DFT results

We ran r²SCAN+rVV10 on ordered Rb0.5K0.5MgP (P4/nmm) and found that its volume is 25 Å³ per atom.
We ran r2SCAN on LuCuAl (P-62m) and found that its density is 8.22 g/cc, its energy relative to the most stable decomposition products is -70 meV/atom, its cohesion energy is 4.43 eV atom⁻¹ and its N(E_F) is 0.53 per eV per atom.
We ran r2SCAN on Al1 Gd2 (Pnma) and found that its net magnetic moment μ is 5.1 μ_B/atom.
We ran r²SCAN+rVV10 on As2 Ca1 Mn2 (P-3m1) and found that its formation energy is -0.9 eV atom⁻¹.
We ran HSE06 on CsAgBi2O4 (C2/m) and found that its calculated smallest direct band-gap energy E_g,dir is 3.10 eV.
We ran r²SCANh on SbTeI (C2/m) and found that its net magnetic moment μ is 0.0 μ_B/atom.
When SrSiB2O6 (P1) is calculated with HSE06, the calculated smallest direct band-gap energy E_g,dir is 7.43 eV.
When BaFeCuH6 (F-43m) is calculated with r2SCAN, the formation energy is 0.0 eV atom⁻¹.
In experiments on Fe1 Li1 O2 (alloy, Fm-3m), the formation enthalpy is -750.7 kJ/mol (solution calorimetry). We ran r²SCAN+U on Fe1 Li1 O2 (I-42d) and found that its formation energy is -1.9 eV atom⁻¹.
We ran PBE on Cr1 F6 K1 V1 (F-43m) and found that its calculated smallest direct band-gap energy E_g,dir is 0.87 eV.
We ran r2SCAN on Na3CoO4 (P-1) and found that its formation energy is -1.4 eV atom⁻¹.
We ran r2SCAN on ordered Sr0.5Ca0.5FeO3 (Pmn21) and found that its volume is 11 Å³ per atom.